First-principles data

Sr4Sb2O [I4mm]
functional: WC
remark: doubtful: it includes the strain energy of another functional's geometry
energy of formation: -1.64 eV/atom

ZnCo₄Cr₃ [R3̄m]
functional: DFT (PBEsol)
volume: 11.1 Å³/atom

ZnPt₃CaSr [R3m], under 15 GPa pressure
functional: HSE06 hybrid DFT
remark: without LO-TO splitting
top optical phonon: 282 cm-1

AlNiLa [P4/nmm]
functional: DFT (PBEsol)
lattice constant a: 4.206 Å
lattice constant c: 6.479 Å
density: 6.508 g/cm³
mean distance to the nearest neighbour: 2.570 Å

MgRh5 [R32], +1.2% biaxial strain in the (0001) plane
functional: DFT (PBEsol)
lowest optical phonon at the zone centre (negative if imaginary): 102.2 cm⁻¹

InScSr [P4/nmm]
functional: AM05
remark: doubtful: it includes the strain energy of another functional's geometry
energy of formation: -0.34 eV/atom

Mg2Cd2STe3 [Cm]
functional: optB88-vdW
remark: doubtful: it includes the strain energy of another functional's geometry
energy of formation: -0.78 eV/atom

LaGaSe2 [R-3m]
functional: WC
elastic Debye temperature: 220.3 K

Fe₂SiGe [P4/mmm]
functional: r2SCAN+SOC
density of states within about 0.2 eV of the Fermi level: 0.160 states/eV per atom

ZnCd₂STe₂ [Cm]
functional: DFT (PBEsol)
lowest optical phonon at the zone centre (negative if imaginary): 40.78 cm⁻¹
mean lattice thermal conductivity at 300 K: 5.362 W/(m K)
mean lattice thermal conductivity at 300 K with a single isotope of each element: 5.475 W/(m K)

ZnCd₅Se₃Te₃ [P3m1]
functional: r2SCAN meta-GGA
lowest optical phonon at the zone centre (negative if imaginary): 19.72 cm⁻¹
mean lattice thermal conductivity at 300 K: 3.849 W/(m K)
lattice thermal conductivity across the c axis at 300 K: 4.149 W/(m K)
mean lattice thermal conductivity at 300 K with a single isotope of each element: 3.900 W/(m K)

AlGaIn₂P₄ [Cm]
functional: DFT-LDA
volume: 22.5 Å³/atom

BeGePAs [I2₁2₁2₁]
functional: r2SCAN meta-GGA
energy of formation: -0.29 eV/atom

VGe₂ [I4/mmm], +5.4% shear, axes [001] and [110]
functional: HSE12s+SOC
theoretical band gap: 0.00 eV

PtV [P4/mmm]
functional: r2SCAN meta-GGA
remark: without LO-TO splitting
top optical phonon: 230 cm-1

PbIn₂CdO₆ [R3̄]
functional: PET-MAD-S 1.6 (machine-learned potential)
elastic constant C44: 39.58 GPa
Poisson's ratio (Hill average): 0.321
longitudinal speed of sound in a polycrystal: 5.106 km/s
transverse speed of sound in a polycrystal: 2.621 km/s
elastic Debye temperature: 360.2 K

ZnS [Pmmn]
functional: r2SCAN meta-GGA
remark: without LO-TO splitting
top optical phonon: 374 cm-1
observed: ZnS (F-43m): highest zone-centre phonon = 278 cm⁻¹ (at 16 K, by Raman scattering)

AlCo₂Sc [Fm3̄m], keeping the ScCo₂Sn lattice
functional: HSE06 hybrid DFT
net moment: 0.83 μB/atom

SO₂ [P1], under 1 GPa pressure
functional: N12-SX
theoretical smallest direct gap: 4.742 eV

YCoAl2 [Cmcm]
functional: DFT (PBEsol)
volume: 17.2 Å³/atom

Ag2CdGeTe2Se2 [C2]
functional: PBE0
volume: 29.3 Å³/atom

Zr₃HfBr₈ [R3m], keeping the HfZr₃Cl₈ lattice
functional: r2SCAN+D3(BJ)
remark: without LO-TO splitting
top optical phonon: 293 cm-1

Ga₂Pd₄YCa [P6̄m2]
functional: TM
volume: 18.6 Å³/atom

GaAlAg₃Sr [P6₃/mmc]
functional: HSE06 hybrid DFT
remark: doubtful
density of states within about 0.4 eV of the Fermi level: 0.367 states/eV per atom